- rock-salt TiN (Fm-3m), +4.5% shear strain between [001] and [110]: DFT (r2SCAN) (remark: without LO-TO splitting) top optical phonon 531 cm⁻¹
- PtCoFe6 (No. 166): EAM (force field) (remark: without LO-TO splitting) top optical phonon 291 cm⁻¹
- CdHgS2 (No. 115): MACE-MPA-0 (machine-learned potential) (remark: without LO-TO splitting) top optical phonon 255 cm⁻¹
- InAuSb2 (No. 156), lattice fixed to that of InGaSb2: PET-OMAD-S (machine-learned potential) (remark: without LO-TO splitting) top optical phonon 160 cm⁻¹
- Zr2GeSiO8 (No. 35): DFT-PBEsol (remark: without LO-TO splitting) top optical phonon 823 cm⁻¹
- zinc-blende SnGe, (001)-plane biaxial strain: -1.5%: PET-OMAD-S (machine-learned potential) (remark: without LO-TO splitting) top optical phonon 232 cm⁻¹
- HfZrMo4 (No. 216): MACE-MPA-0 (machine-learned potential) (remark: without LO-TO splitting) top optical phonon 212 cm⁻¹
- zinc-blende BP (F-43m), -1.5% uniaxial strain along [111]: DFT-PBEsol (remark: without LO-TO splitting) top optical phonon 831 cm⁻¹ [measured: unstrained BP (zinc blende, F-43m): highest zone-centre phonon 794 cm⁻¹ (300 K, Raman scattering)]
- vacancy-ordered double perovskite Cs2TiCl6: DFT-PBEsol (remark: without LO-TO splitting) top optical phonon 326 cm⁻¹
- Fe3CoS2Se2 (No. 6): PET-OMat-S (machine-learned potential) (remark: without LO-TO splitting) top optical phonon 416 cm⁻¹
- galena (PbS) (No. 225), at 3 gigapascals: DFT (LDA) (remark: without LO-TO splitting) top optical phonon 90 cm⁻¹ [measured: PbS (Fm-3m) at ambient pressure: highest zone-centre phonon 65.04 cm⁻¹ (300 K, zone-centre TO phonon)]
- Ga2AlAs3 (Imm2): DFT-PBE (remark: without LO-TO splitting) top optical phonon 345 cm⁻¹
- Si2CGe (I-42d), +1% biaxial strain in the (001) plane: DFT (r2SCAN) (remark: without LO-TO splitting) top optical phonon 693 cm⁻¹
- Rh2S3 (No. 167), at 6 gigapascals: DFT (r2SCAN) (remark: without LO-TO splitting) top optical phonon 448 cm⁻¹
- Hg2SeTe (No. 160), lattice fixed to that of Cd2SeTe: Stillinger-Weber (force field) (remark: without LO-TO splitting) top optical phonon 207 cm⁻¹
- Sn2CO2, sheet, +6% biaxial strain in its plane: DFT-PBEsol (remark: without LO-TO splitting) top optical phonon 634 cm⁻¹
- PtCo3Si4 (No. 38): MACE-MPA-0 (machine-learned potential) (remark: without LO-TO splitting) top optical phonon 368 cm⁻¹
- AlPt3 (No. 221): DFT (LDA) (remark: without LO-TO splitting) top optical phonon 225 cm⁻¹
- InS (No. 12), +1% biaxial (001) strain at constant perpendicular cell length: r²SCAN+rVV10 (remark: without LO-TO splitting) top optical phonon 296 cm⁻¹ [measured: unstrained InS (Pnnm): highest zone-centre phonon 317.6 cm⁻¹ (single crystal, 300 K, Raman scattering)]
- K3Cl2I (No. 187): SevenNet-l3i5+D3(BJ) (machine-learned potential) (remark: without LO-TO splitting) top optical phonon 182 cm⁻¹
- NiH (Fm-3m): DFT-PBEsol (remark: without LO-TO splitting) top optical phonon 612 cm⁻¹
- cubic perovskite CsCdF3 (Pm-3m), +2% uniaxial strain along [110], other dimensions held: DFT-PBEsol (remark: without LO-TO splitting) top optical phonon 377 cm⁻¹
- SrMgSe2 (No. 166): PET-MAD-S 1.6 (machine-learned potential) (remark: without LO-TO splitting) top optical phonon 267 cm⁻¹
- VAl2 (P6/mmm): DFT (LDA) (remark: without LO-TO splitting) top optical phonon 422 cm⁻¹